Simulation summary

- Sc2PSe (space group R-3m): DFT-LDA DOS within ~0.4 eV of E_F 0.398 states/eV per atom
- HfTiCu3 (space group P4/nmm), Ta substituting for Hf, 1 in 8: optB88-vdW DOS within ~0.4 eV of E_F 0.508 states/eV per atom
- B2 PdAl, Ga(Al) center, 1 in 16: mBEEF DOS within ~0.4 eV of E_F 0.321 states/eV per atom
- PdZn7 (space group Fm-3m), Al(Zn) center (next to 12 Zn), 1 in 28: HSE06 hybrid DFT DOS within ~0.4 eV of E_F 0.245 states/eV per atom
- C11b Cr2Al (space group I4/mmm), Be substituting for Cr, 1 in 18: r2SCAN meta-GGA DOS within ~0.4 eV of E_F 0.687 states/eV per atom
- Pt2Al3 (space group P-3m1), Zn(Al) center (11-fold site), 1 in 27: r2SCAN+rVV10 DOS within ~0.4 eV of E_F 0.186 states/eV per atom
- scandium antimonide (ScSb) (space group P6_3/mmc): HSE12s (remark: doubtful) DOS within ~0.4 eV of E_F 0.110 states/eV per atom
- TiTaMo2Co12 (space group P-6m2): OFR2 DOS within ~0.4 eV of E_F 0.948 states/eV per atom
- Ca3Ir2Zn3 (space group Cmcm): HISS DOS within ~0.4 eV of E_F 0.299 states/eV per atom
- NbPd2 (space group Immm), Zr substituting for Nb, 1 in 9: r2SCAN+rVV10 DOS within ~0.4 eV of E_F 0.607 states/eV per atom
- Ti5Ta (space group P-62m): mBEEF DOS within ~0.4 eV of E_F 1.349 states/eV per atom
- Zr4InN2 (space group Cmcm): HSE06 hybrid DFT DOS within ~0.4 eV of E_F 0.302 states/eV per atom
- Co20Al3B6 (space group Fm-3m): PBEsol+SOC DOS within ~0.4 eV of E_F 1.100 states/eV per atom, largest atomic spin magnetic moment 1.106 Bohr magnetons, maximum on-site orbital magnetic moment (absolute value) 0.051 Bohr magnetons; vs measured: ordered moment 0.6 μB (for Co, thermomagnetic measurement)
- TiW2Al5 (space group P4/mmm), neutral Ti vacancy, 32-atom cell: r2SCAN meta-GGA DOS within ~0.4 eV of E_F 0.480 states/eV per atom
- TiTaRu6 (space group P4/mmm): r2SCAN meta-GGA DOS within ~0.4 eV of E_F 1.097 states/eV per atom
- Hf2Ti2C3N (space group R-3m): rev-vdW-DF2 DOS within ~0.4 eV of E_F 0.242 states/eV per atom